Calculated properties

* BaBi2Se4 (space group Cmcm): HSE06 calculated minimum direct energy gap 1.11 eV, calculated energy gap including spin-orbit interaction 0.36 eV, calculated minimum direct band gap with spin-orbit coupling 0.36 eV
* monoclinic Na₃NdPm₂Te₆ (space group C2/m): HSE06 (remark: 4f levels left out) calculated minimum direct energy gap 2.28 eV, calculated energy gap including spin-orbit interaction 1.42 eV, calculated minimum direct band gap with spin-orbit coupling 2.15 eV
* rhombohedral NaAlNb(PO₄)₃ (space group R3c): HSE06 calculated minimum direct energy gap 4.32 eV, calculated energy gap including spin-orbit interaction 4.30 eV
* orthorhombic InOBr (space group Pmmn): HSE06 calculated minimum direct energy gap 3.51 eV, calculated energy gap including spin-orbit interaction 3.23 eV, calculated minimum direct band gap with spin-orbit coupling 3.38 eV
* monoclinic CePaV₂O₈ (space group C2): r2SCAN+U calculated minimum direct energy gap 0.41 eV, calculated energy gap including spin-orbit interaction 0.31 eV
* BiGaHfO5 (space group C2/c): HSE06 calculated minimum direct energy gap 3.15 eV, calculated energy gap including spin-orbit interaction 2.71 eV, calculated minimum direct band gap with spin-orbit coupling 2.76 eV
* tetragonal Sr₂MnPaO₆ (space group I4/mmm): HSE06 calculated minimum direct energy gap 3.15 eV, calculated energy gap including spin-orbit interaction 2.91 eV
* hexagonal CsBaSb (space group P6₃/mmc): r2SCAN+rVV10 calculated minimum direct energy gap 0.97 eV, calculated energy gap including spin-orbit interaction 0.79 eV
* monoclinic Lu₂GeO₅ (space group C2/c): HSE06 calculated minimum direct energy gap 5.55 eV, calculated energy gap including spin-orbit interaction 5.53 eV, calculated minimum direct band gap with spin-orbit coupling 5.53 eV
* monoclinic MgNb₂Rh₃Sb₃ (space group Cc): HSE06 calculated minimum direct energy gap 1.38 eV, calculated energy gap including spin-orbit interaction 1.32 eV, calculated minimum direct band gap with spin-orbit coupling 1.37 eV
* rhombohedral BiScO₃ (space group R3c): GW (G₀W₀@r2SCAN) calculated minimum direct energy gap 4.69 eV, spectral weight of the quasiparticle peak at the VBM 0.76, QP renormalization factor Z_CBM 0.82, calculated energy gap including spin-orbit interaction 4.11 eV, calculated minimum direct band gap with spin-orbit coupling 4.22 eV
* orthorhombic Rb₂CoPd₂S₄ (space group Fmmm): HSE06 calculated minimum direct energy gap 2.06 eV
* orthorhombic Cu₂MgO₄ (space group Cmcm): HSE06 calculated minimum direct energy gap 1.94 eV
* orthorhombic GaCrTe₃ (space group Pnma): HSE06 calculated minimum direct energy gap 0.72 eV
* rhombohedral Li₂Tl₂NiF₆ (space group R3̄m): HSE06 calculated minimum direct energy gap 5.25 eV, calculated energy gap including spin-orbit interaction 5.05 eV
* orthorhombic AlTaO₄ (space group Pbcn): GW (G₀W₀@r2SCAN) calculated minimum direct energy gap 5.64 eV, spectral weight of the quasiparticle peak at the VBM 0.77, QP renormalization factor Z_CBM 0.81, calculated energy gap including spin-orbit interaction 5.48 eV, calculated minimum direct band gap with spin-orbit coupling 5.61 eV
* rhombohedral KCuRu₂O₈ (space group R3̄): HSE06 calculated minimum direct energy gap 0.42 eV
* monoclinic K₂SnI₂Br₂ (space group C2/m): r2SCAN+rVV10 calculated minimum direct energy gap 2.55 eV, calculated energy gap including spin-orbit interaction 2.31 eV
* K2B2S7 (space group C2/c): HSE06 calculated minimum direct energy gap 3.84 eV, calculated energy gap including spin-orbit interaction 3.73 eV
* tetragonal RaCrF₄ (space group I4/mcm): HSE06 calculated minimum direct energy gap 4.44 eV, calculated energy gap including spin-orbit interaction 4.37 eV
* Rb6MoP4 (space group P63mc): HSE06 calculated minimum direct energy gap 1.35 eV, calculated energy gap including spin-orbit interaction 1.13 eV
* rhombohedral PbSnCl₆ (space group R3̄): HSE06 calculated minimum direct energy gap 3.74 eV, calculated energy gap including spin-orbit interaction 3.44 eV, calculated minimum direct band gap with spin-orbit coupling 3.62 eV
* rhombohedral RbBiS₂ (space group R3̄m): HSE06 calculated minimum direct energy gap 2.45 eV, calculated energy gap including spin-orbit interaction 1.49 eV, calculated minimum direct band gap with spin-orbit coupling 1.88 eV; vs expt.: band gap 1.36 eV (300 K, thermal gap)
* triclinic C₂H₉N₅O₇ (space group P1̄): HSE06 calculated minimum direct energy gap 3.02 eV, calculated energy gap including spin-orbit interaction 2.95 eV